First-principles data

With PET-MAD-S 1.6+D3(BJ) (machine-learned potential), we obtain for LiCd2InTe3Se (Cm) an isotropic shear modulus μ (Hill approximation) of 13.39 GPa, an isotropic Young's modulus in the Voigt–Reuss–Hill (VRH) scheme of 35.61 GPa, a maximum zone-centre vibrational frequency of the computational cell of 354.2 cm^-1, an enthalpy of mixing ΔH_mix from the I-42m end members LiCd2InTe4 and LiCd2InSe4 of 6.458 meV per atom, a Voigt-Reuss-Hill Poisson ratio ν_VRH of 0.330 and a polycrystalline longitudinal sound velocity of 3.151 km/s.
Calculations on Cu3FrS2 (P-3m1, no. 164) with PET-MAD-S 1.6 (machine-learned potential) (remark: doubtful: it relaxed to a cell whose proportions differ from the given one's by over 8%) yield an isotropic shear modulus μ (Hill approximation) of 6.03 GPa, an isotropic Young's modulus in the Voigt–Reuss–Hill (VRH) scheme of 15.55 GPa, an elastic stiffness c11 of 20.44 GPa, an elastic stiffness c12 of 5.06 GPa, an elastic stiffness c13 of 10.30 GPa and an elastic stiffness c33 of 18.84 GPa.
With PET-OMAD-S (machine-learned potential), we obtain for BaO3Sn (Cmcm, no. 63) an isotropic shear modulus μ (Hill approximation) of 63.45 GPa, an isotropic Young's modulus in the Voigt–Reuss–Hill (VRH) scheme of 162.6 GPa, a Voigt-Reuss-Hill Poisson ratio ν_VRH of 0.281, a polycrystalline longitudinal sound velocity of 5.467 km/s, a S-wave velocity of the polycrystalline material of 3.015 km/s and a Debye characteristic temperature from elastic data of 410.5 K. Experimentally, BaO3Sn (Pm-3m) has a shear modulus of 99.9 GPa (polycrystal, 95% dense, ultrasonic pulse-echo). Experimentally, BaO3Sn (cubic, Pm-3m) has a Young's modulus of 244 GPa (ceramic, 298 K, about 95% dense), a Poisson's ratio of 0.22 (ceramic, 298 K, about 95% dense, derived from measured E and G), a longitudinal speed of sound of 6150 m/s (single crystal, 298 K, flux-grown), a transverse speed of sound of 3814 m/s (ceramic, about 95% dense, ultrasonic pulse-echo) and a Debye temperature of 522 K (ceramic, from elastic constants).
With BEEF-vdW, we obtain for ordered YSc0.5In0.5N2 (P4/mmm, no. 123) an isotropic shear modulus μ (Hill approximation) of 110.9 GPa, an isotropic Young's modulus in the Voigt–Reuss–Hill (VRH) scheme of 269.3 GPa, an elastic stiffness c11 of 286.1 GPa, an elastic stiffness c12 of 92.27 GPa, an elastic stiffness c13 of 89.53 GPa and an elastic stiffness c33 of 298.0 GPa.
With PET-OMat-S (machine-learned potential), we obtain for Co3V2 (I4/mmm, no. 139) an isotropic shear modulus μ (Hill approximation) of 62.57 GPa, an isotropic Young's modulus in the Voigt–Reuss–Hill (VRH) scheme of 169.3 GPa, an elastic stiffness c11 of 312.8 GPa, an elastic stiffness c12 of 89.55 GPa, an elastic stiffness c13 of 163.2 GPa and an elastic stiffness c33 of 271.9 GPa.
Calculations on ordered Nb0.875Ta0.125 (I4/mmm, no. 139) with GFN1-xTB (tight binding) yield an isotropic shear modulus μ (Hill approximation) of 42.14 GPa, an isotropic Young's modulus in the Voigt–Reuss–Hill (VRH) scheme of 112.5 GPa, an elastic stiffness c11 of 175.1 GPa, an elastic stiffness c12 of 75.30 GPa, an elastic stiffness c13 of 90.38 GPa and an elastic stiffness c33 of 158.2 GPa.
Calculations on CSi9 (R3m, no. 160) with PET-MAD-S 1.6 (machine-learned potential) yield an isotropic shear modulus μ (Hill approximation) of 60.62 GPa, an isotropic Young's modulus in the Voigt–Reuss–Hill (VRH) scheme of 151.1 GPa, an elastic stiffness c11 of 172.7 GPa, an elastic stiffness c12 of 58.70 GPa, an elastic stiffness c13 of 51.39 GPa and an elastic stiffness c33 of 228.0 GPa.
Calculations on InV3 (Pm-3n, no. 223) with MACE-MPA-0 (machine-learned potential) (remark: doubtful: the cell is unstable against strain in DFT) yield an isotropic shear modulus μ (Hill approximation) of 31.75 GPa, an isotropic Young's modulus in the Voigt–Reuss–Hill (VRH) scheme of 88.99 GPa, an elastic stiffness c11 of 187.4 GPa, an elastic stiffness c12 of 131.4 GPa, an elastic stiffness c44 of 34.52 GPa and a Voigt-Reuss-Hill Poisson ratio ν_VRH of 0.401.
Calculations on Mn8FeCoGa2 (P-1) with PET-OMat-S (machine-learned potential) yield an isotropic shear modulus μ (Hill approximation) of 60.95 GPa, an isotropic Young's modulus in the Voigt–Reuss–Hill (VRH) scheme of 149.3 GPa, a maximum zone-centre vibrational frequency of the computational cell of 286.4 cm^-1, an enthalpy of mixing ΔH_mix from the C2/m end members Mn4FeGa and Mn4CoGa of 0.519 meV per atom, a Voigt-Reuss-Hill Poisson ratio ν_VRH of 0.225 and a polycrystalline longitudinal sound velocity of 4.611 km/s.
With rVV10, we obtain for Se6SnTiZr (R3, no. 146) an isotropic shear modulus μ (Hill approximation) of 14.75 GPa, an isotropic Young's modulus in the Voigt–Reuss–Hill (VRH) scheme of 38.90 GPa, an elastic stiffness c11 of 81.94 GPa, an elastic stiffness c12 of 33.03 GPa, an elastic stiffness c13 of 20.70 GPa and an elastic stiffness c33 of 37.90 GPa.
Calculations on BiMg4N6Nb (Cm, no. 8) with GGA-PBEsol yield an isotropic shear modulus μ (Hill approximation) of 50.49 GPa, an isotropic Young's modulus in the Voigt–Reuss–Hill (VRH) scheme of 132.4 GPa, a Voigt-Reuss-Hill Poisson ratio ν_VRH of 0.311, a polycrystalline longitudinal sound velocity of 6.157 km/s and a S-wave velocity of the polycrystalline material of 3.227 km/s.
Calculations on CdCo4Ge4In (C2/m, no. 12) with PET-OMat-S (machine-learned potential) yield an isotropic shear modulus μ (Hill approximation) of 31.93 GPa, an isotropic Young's modulus in the Voigt–Reuss–Hill (VRH) scheme of 87.64 GPa, a maximum zone-centre vibrational frequency of the computational cell of 305.7 cm^-1, a Voigt-Reuss-Hill Poisson ratio ν_VRH of 0.373, a polycrystalline longitudinal sound velocity of 4.412 km/s and a S-wave velocity of the polycrystalline material of 1.988 km/s.
With PET-OMAD-S (machine-learned potential), we obtain for AsI6InNa2 (R3, no. 146) an isotropic shear modulus μ (Hill approximation) of 5.20 GPa, an isotropic Young's modulus in the Voigt–Reuss–Hill (VRH) scheme of 14.02 GPa, an elastic stiffness c11 of 21.05 GPa, an elastic stiffness c12 of 11.19 GPa, an elastic stiffness c13 of 13.35 GPa and an elastic stiffness c33 of 20.34 GPa.
Calculations on GeHf3O8 (P-43m, no. 215) with PET-OMAD-S (machine-learned potential) yield an isotropic shear modulus μ (Hill approximation) of 94.60 GPa, an isotropic Young's modulus in the Voigt–Reuss–Hill (VRH) scheme of 250.8 GPa, an elastic stiffness c11 of 391.6 GPa, an elastic stiffness c12 of 164.2 GPa, an elastic stiffness c44 of 83.64 GPa and a Voigt-Reuss-Hill Poisson ratio ν_VRH of 0.326.
Calculations on GaHfSe (P4/nmm, no. 129) with MACE-MPA-0 (machine-learned potential) yield an isotropic shear modulus μ (Hill approximation) of 54.53 GPa, an isotropic Young's modulus in the Voigt–Reuss–Hill (VRH) scheme of 138.2 GPa, an elastic stiffness c11 of 148.6 GPa, an elastic stiffness c12 of 96.04 GPa, an elastic stiffness c13 of 61.60 GPa and an elastic stiffness c33 of 157.4 GPa.
Calculations on S2TlY (C2/m, no. 12) with GGA-PBEsol yield an isotropic shear modulus μ (Hill approximation) of 29.39 GPa, an isotropic Young's modulus in the Voigt–Reuss–Hill (VRH) scheme of 74.07 GPa, a maximum zone-centre vibrational frequency of the computational cell of 265.8 cm^-1, a Voigt-Reuss-Hill Poisson ratio ν_VRH of 0.260, a polycrystalline longitudinal sound velocity of 3.912 km/s and a S-wave velocity of the polycrystalline material of 2.227 km/s.
Calculations on CaCu2Ag2 (I4/mmm) with PET-OMat-S (machine-learned potential) yield an isotropic shear modulus μ (Hill approximation) of 16.64 GPa, an isotropic Young's modulus in the Voigt–Reuss–Hill (VRH) scheme of 46.09 GPa, an elastic stiffness c11 of 73.59 GPa, an elastic stiffness c12 of 57.03 GPa, an elastic stiffness c13 of 63.37 GPa and an elastic stiffness c33 of 98.10 GPa.
Calculations on ordered CdBeS1.5Se0.5 (R3m, no. 160) with PET-OMat-S+D3(BJ) (machine-learned potential) yield an isotropic shear modulus μ (Hill approximation) of 24.84 GPa, an isotropic Young's modulus in the Voigt–Reuss–Hill (VRH) scheme of 66.37 GPa, an elastic stiffness c11 of 96.44 GPa, an elastic stiffness c12 of 43.74 GPa, an elastic stiffness c13 of 45.55 GPa and an elastic stiffness c33 of 158.9 GPa.
With GGA-PBEsol, we obtain for BiAlPAs (Cc) an isotropic shear modulus μ (Hill approximation) of 22.54 GPa, an isotropic Young's modulus in the Voigt–Reuss–Hill (VRH) scheme of 57.97 GPa, a Voigt-Reuss-Hill Poisson ratio ν_VRH of 0.286, a polycrystalline longitudinal sound velocity of 3.574 km/s, a S-wave velocity of the polycrystalline material of 1.956 km/s and a Debye characteristic temperature from elastic data of 224.8 K.
Calculations on Sb4SnY3 (Pm-3m, no. 221) with GGA-PBEsol (remark: doubtful) yield an isotropic shear modulus μ (Hill approximation) of 27.86 GPa, an isotropic Young's modulus in the Voigt–Reuss–Hill (VRH) scheme of 72.64 GPa, a Voigt-Reuss-Hill Poisson ratio ν_VRH of 0.304, a polycrystalline longitudinal sound velocity of 3.981 km/s, a S-wave velocity of the polycrystalline material of 2.113 km/s and a Debye characteristic temperature from elastic data of 228.8 K.
Calculations on Li3Lu2ScTe6 (P-31m) with MACE-MPA-0 (machine-learned potential) yield an isotropic shear modulus μ (Hill approximation) of 20.82 GPa, an isotropic Young's modulus in the Voigt–Reuss–Hill (VRH) scheme of 51.47 GPa, a maximum zone-centre vibrational frequency of the computational cell of 251.3 cm^-1, an enthalpy of mixing ΔH_mix from the P-3m1 end members LiLuTe2 and LiScTe2 of 0.788 meV per atom, a Voigt-Reuss-Hill Poisson ratio ν_VRH of 0.236 and a polycrystalline longitudinal sound velocity of 3.160 km/s.
With PET-OMat-S (machine-learned potential), we obtain for CaGaSc (P6_3/mmc, no. 194) an isotropic shear modulus μ (Hill approximation) of 32.94 GPa, an isotropic Young's modulus in the Voigt–Reuss–Hill (VRH) scheme of 79.52 GPa, an elastic stiffness c11 of 99.68 GPa, an elastic stiffness c12 of 37.68 GPa, an elastic stiffness c13 of 24.81 GPa and an elastic stiffness c33 of 55.32 GPa.
With GGA-PBEsol, we obtain for ordered FrCl0.25Br0.75 (Pm-3m, no. 221) an isotropic shear modulus μ (Hill approximation) of 5.46 GPa, an isotropic Young's modulus in the Voigt–Reuss–Hill (VRH) scheme of 14.32 GPa, an elastic stiffness c11 of 30.01 GPa, an elastic stiffness c12 of 4.06 GPa and an elastic stiffness c44 of 2.78 GPa.
Calculations on BeHgS2 (R3m) with PET-MAD-S 1.6 (machine-learned potential) yield an isotropic shear modulus μ (Hill approximation) of 29.95 GPa, an isotropic Young's modulus in the Voigt–Reuss–Hill (VRH) scheme of 78.31 GPa, a Voigt-Reuss-Hill Poisson ratio ν_VRH of 0.307, a polycrystalline longitudinal sound velocity of 4.314 km/s, a S-wave velocity of the polycrystalline material of 2.275 km/s and a Debye characteristic temperature from elastic data of 280.7 K.
Calculations on ordered In0.25Ga0.5Al0.25Sb0.5As0.5 (Cm, no. 8) with SevenNet-0 (machine-learned potential) yield an isotropic shear modulus μ (Hill approximation) of 18.22 GPa, an isotropic Young's modulus in the Voigt–Reuss–Hill (VRH) scheme of 48.31 GPa, a Voigt-Reuss-Hill Poisson ratio ν_VRH of 0.326, a calculated Vickers hardness (empirical relation) of 2.751 GPa, a polycrystalline longitudinal sound velocity of 3.772 km/s and a S-wave velocity of the polycrystalline material of 1.917 km/s.
With PET-OMat-S (machine-learned potential), we obtain for LaAuS2 (P21/m) an isotropic shear modulus μ (Hill approximation) of 8.24 GPa, an isotropic Young's modulus in the Voigt–Reuss–Hill (VRH) scheme of 23.27 GPa, a Voigt-Reuss-Hill Poisson ratio ν_VRH of 0.412, a polycrystalline longitudinal sound velocity of 3.245 km/s, a S-wave velocity of the polycrystalline material of 1.252 km/s and a Debye characteristic temperature from elastic data of 133.7 K.
With PET-OMat-S (machine-learned potential), we obtain for Ag2AuSc (I4/mmm, no. 139) an isotropic shear modulus μ (Hill approximation) of 32.68 GPa, an isotropic Young's modulus in the Voigt–Reuss–Hill (VRH) scheme of 87.74 GPa, an elastic stiffness c11 of 122.1 GPa, an elastic stiffness c12 of 92.89 GPa, an elastic stiffness c13 of 71.93 GPa and an elastic stiffness c33 of 119.7 GPa.
With GGA-PBEsol, we obtain for CuInS2 (R3m, no. 160) an isotropic shear modulus μ (Hill approximation) of 22.77 GPa, an isotropic Young's modulus in the Voigt–Reuss–Hill (VRH) scheme of 61.71 GPa, an elastic stiffness c11 of 112.8 GPa, an elastic stiffness c12 of 58.44 GPa, an elastic stiffness c13 of 43.14 GPa and an elastic stiffness c33 of 124.5 GPa.
Calculations on ThCdNAs (R-3m) with SevenNet-0+D3(BJ) (machine-learned potential) yield an isotropic shear modulus μ (Hill approximation) of 32.07 GPa, an isotropic Young's modulus in the Voigt–Reuss–Hill (VRH) scheme of 86.26 GPa, an elastic stiffness c11 of 135.0 GPa, an elastic stiffness c12 of 78.68 GPa, an elastic stiffness c13 of 68.38 GPa and an elastic stiffness c33 of 133.6 GPa.
With SevenNet-l3i5 (machine-learned potential), we obtain for CoMg4 (I4/m, no. 87) an isotropic shear modulus μ (Hill approximation) of 13.27 GPa, an isotropic Young's modulus in the Voigt–Reuss–Hill (VRH) scheme of 35.95 GPa, an elastic stiffness c11 of 50.94 GPa, an elastic stiffness c12 of 28.55 GPa, an elastic stiffness c13 of 37.67 GPa and an elastic stiffness c33 of 78.23 GPa.
Calculations on AgAsY (P6_3/mmc, no. 194) with PET-OMAD-S (machine-learned potential) yield an isotropic shear modulus μ (Hill approximation) of 28.13 GPa, an isotropic Young's modulus in the Voigt–Reuss–Hill (VRH) scheme of 75.89 GPa, a Voigt-Reuss-Hill Poisson ratio ν_VRH of 0.349, a polycrystalline longitudinal sound velocity of 4.062 km/s, a S-wave velocity of the polycrystalline material of 1.956 km/s and a Debye characteristic temperature from elastic data of 239.4 K.
Calculations on CaSc2ZrO6 (R-3) with GGA-PBEsol yield an isotropic shear modulus μ (Hill approximation) of 61.80 GPa, an isotropic Young's modulus in the Voigt–Reuss–Hill (VRH) scheme of 155.8 GPa, an elastic stiffness c11 of 292.5 GPa, an elastic stiffness c12 of 98.04 GPa and an elastic stiffness c13 of 42.24 GPa.